A Se-on-O substitution (Se(O)) (site 4 of 4) in triclinic FeNaSO4F (space group P-1, triclinic) (1 out of 16) was studied in HSE06, where its computed widest gap near the Fermi level equals 3.853 eV, its computed gap between filled and empty levels equals 3.853 eV, its net spin moment of the cell equals 0.000 μB and its largest spin moment on one atom equals 3.556 μB.
trigonal Ag3RbSe2 (space group P-3m1, trigonal) was studied in HSE06, where its computed widest gap near the Fermi level equals 2.709 eV and its computed gap between filled and empty levels equals 2.709 eV.
Within PBE0-1/3, a neutral Cd-on-Cl antisite in TlCdCrCl6 (space group P312) (27-atom cell) is found to have a computed widest gap near the Fermi level of 3.416 eV, a computed gap between filled and empty levels of 3.416 eV, a net spin moment of the cell of 10 μB and a largest spin moment on one atom of 3.577 μB.
Au substituting for Si in orthorhombic MgSiN2 (space group Pna21) (25% Au) was studied in r2SCAN+D3(BJ) (remark: doubtful: the moment doesn't fit the electron count, so bands are partly filled on this k-mesh), where its computed widest gap near the Fermi level equals 2.144 eV and its computed gap between filled and empty levels equals 0.000 eV. Measurements on undoped MgSiN2 (wurtzite-type superstructure, orthorhombic, Pna21) find a band gap of 5.6 eV (powder, X-ray absorption and emission spectroscopy).
Within r2SCAN+D4, chalcopyrite copper gallium telluride is found to have a computed widest gap near the Fermi level of 0.793 eV and a computed gap between filled and empty levels of 0.793 eV. Measurements on it find a band gap of 1.18 eV (chalcopyrite).
Within evGW0@r2SCAN, trigonal CoCs2S2F (space group P-3m1, trigonal) is found to have a computed widest gap near the Fermi level of 1.949 eV and a computed gap between filled and empty levels of 1.949 eV.
Within HSE06, BiGaO3 (space group Pmc21) is found to have a computed widest gap near the Fermi level of 3.654 eV and a computed gap between filled and empty levels of 3.654 eV.
A Bi-on-P substitution (Bi(P)) in tetragonal Ca2Cs2PAs (space group P4mm, tetragonal) (25% Bi-doped) was studied in SCAN0, where its computed widest gap near the Fermi level equals 2.922 eV and its computed gap between filled and empty levels equals 2.922 eV.
Within HSE06, a neutral Sr interstitial in SrRuCoO6 (space group P312) (27-atom cell) (remark: doubtful) is found to have a computed widest gap near the Fermi level of 1.784 eV, a computed gap between filled and empty levels of 1.784 eV, a net spin moment of the cell of 3 μB and a largest spin moment on one atom of 2.049 μB.
triclinic PbY2Te4 (space group P-1, triclinic) was studied in SCAN+rVV10, where its computed widest gap near the Fermi level equals 0.850 eV and its computed gap between filled and empty levels equals 0.850 eV.
A P-on-Sb substitution (P(Sb)) (site 3 of 4) in orthorhombic GaIn5Sb6 (space group Pmm2, orthorhombic) (1 out of 12) was studied in r2SCANh+SOC, where its computed widest gap near the Fermi level equals 0.297 eV and its computed gap between filled and empty levels equals 0.297 eV.
trigonal Pd3K3Rb3SiC5 (space group P31m, trigonal) (small pair separation) was studied in HSE06, where its computed widest gap near the Fermi level equals 1.672 eV, its computed gap between filled and empty levels equals 1.672 eV and its interaction energy of the pair (negative for attraction) equals -0.992 eV.
orthorhombic Ca2MgSbBi (space group Cmc2_1, orthorhombic) was studied in vdW-DF3-opt2, where its computed widest gap near the Fermi level equals 0.400 eV and its computed gap between filled and empty levels equals 0.400 eV.
Within HSE06, neutral P on the As site (P(As)) (site 4 of 4) in triclinic Ga6InP3As4 (space group P1, triclinic) (supercell of 28 atoms) is found to have a computed widest gap near the Fermi level of 1.619 eV and a computed gap between filled and empty levels of 1.619 eV.
Cd substituting for Hg in Rb2HgO2 (space group I4/mmm) (1 in 9) was studied in HSE06, where its computed widest gap near the Fermi level equals 3.528 eV and its computed gap between filled and empty levels equals 3.528 eV.
A Cd-on-Sc substitution (Cd(Sc)) in monoclinic scandium niobate (space group C2/m, monoclinic) (1 out of 6) was studied in PBEsol, where its computed widest gap near the Fermi level equals 3.098 eV and its computed gap between filled and empty levels equals 0.062 eV. When undoped ScNbO4 (monoclinic wolframite-type, P2/c) is measured, the band gap is 4.8 eV (powder, UV-vis diffuse reflectance).